Computed values

PBEsol+D3(BJ) run on ordered CdSe₀.₅Te₀.₅ (P4̄m2), point defect As_Te, -2.4% biaxial strain in the (001) plane, 1/8 doping (remark: doubtful: it includes the strain energy of another functional's geometry) finished: substitution energy = 1.33 eV
HSE06@PBE run on In₃Se₂S (Cm), ultrathin sheet, 2L (remark: doubtful) finished: electron affinity = 4.23 eV
rev-vdW-DF2 run on HfSnW2O10 (Cm) (remark: doubtful: it includes the strain energy of another functional's geometry) finished: energy of mixing from SnWO5 and HfWO5 in the Pm structure = -16.6 meV/atom
r2SCAN+D3(BJ) run on ordered In₀.₅Ga₀.₅P (P3m1), (112̄0)-oriented surface, 4.0-Å-thick slab finished: surface energy = 0.68 J/m²
PBE run on K, (110) film, about 11 Å thick finished: work function = 2.42 eV
LDA run on beta-ZrSi (Cmcm), (010)-oriented surface, 4.9-Å-thick slab finished: work function = 3.15 eV
LDA run on chalcopyrite InCuS₂ (I4̄2d), (110)-oriented surface, 5.8-Å-thick slab finished: electron affinity = 4.40 eV [lab value: InCuS2 (chalcopyrite, I-42d): electron affinity 4.04 eV]
LDA run on AgMg (R3̄m) finished: volume = 17.1 Å³ per atom [lab value: AgMg (Pm-3m): volume 17.64 Å³/atom (diffraction)]
optB88-vdW run on wurtzite SiC, (101̄0)-oriented surface, 10.7 Å layer with hydrogen surface passivation finished: ionization potential = 5.06 eV
PBEsol run on Zr₄H₇O (P4̄3m), point defect Nb_Zr, 1 of 8 replaced (remark: doubtful: it includes the strain energy of another functional's geometry) finished: substitution energy = 1.55 eV
HSE06@PBE run on MgCd2HgSe4 (Cm), (010) surface, 4.3 Å film finished: computed smallest direct gap = 2.703 eV
PBE run on PtRu₂ (Immm), (010)-oriented surface, 9.6-Å-thick slab finished: surface energy = 2.79 J/m²